Simulation summary

AK13 gives rubidium barium magnesium antimonide (Rb<sub>2</sub>BaMgSb<sub>2</sub>) (space group P-4m2) a ⟨ε<sub>∞</sub>⟩ of 5.572 and a directionally averaged long-wavelength refractive index of 2.361.

GGA-PBEsol predicts that Li<sub>2</sub>RaSiS<sub>4</sub> (space group I-42m) has an E<sub>f</sub> of -1.40 eV per atom.

PET-OMat-S (machine-learned potential) predicts that Cd<sub>2</sub>SnTe<sub>2</sub>Se<sub>2</sub> (space group P2) (under 6 GPa pressure) (remark: without LO-TO splitting) has a highest-frequency Γ mode without LO–TO splitting of 214 cm-1.

WC gives Ca2MgTe3 (space group P-3m1) an average electron effective mass of 0.37 mₑ.

SevenNet-0 (machine-learned potential) predicts that PtCuAl2 (space group Cm) has an E<sub>f</sub> of -0.64 eV per atom.

GGA-PBEsol gives indium gallium aluminum antimonide (In<sub>3</sub>GaAlSb<sub>5</sub>) (space group R3m) a lowest Γ-point phonon frequency excluding acoustic modes (imaginary reported as negative) of 26.51 cm-1.

PET-OMAD-S (machine-learned potential) gives Ga2AlNP2 (space group I-4m2) (-3.6% biaxial strain in the (001) plane) an atomic volume of 16.3 Å³ per atom.

r²SCAN predicts that Sn3N4 (space group Pnma) (on the lattice of Zr3N4) has a mean distance to the closest neighbouring atom of 2.105 angstrom and a mean radius of the first coordination shell around the tin site of 2.271 angstrom.

LDA predicts that Ti<sub>2</sub>Ag intermetallic (space group I4/mmm) (under uniaxial strain of +1% in the [100] direction) has an atomic volume of 16.1 Å³ per atom.

GGA-PBEsol gives gallium indium fluoride (GaInF<sub>4</sub>) (space group C2/c) an average electron effective mass of 0.53 mₑ.

r²SCAN gives SrCaPI (space group R3m) (remark: without LO-TO splitting) a highest-frequency Γ mode without LO–TO splitting of 244 cm-1.

GGA-PBEsol predicts that beryllium oxide (BeO) (space group P4<sub>2</sub>/mnm) (-1.2% (100) biaxial strain) has an atomic volume of 7.1 Å³ per atom. Experiment gives unstrained BeO (P42/mnm) a volume of 6.97 Å³/atom (diffraction).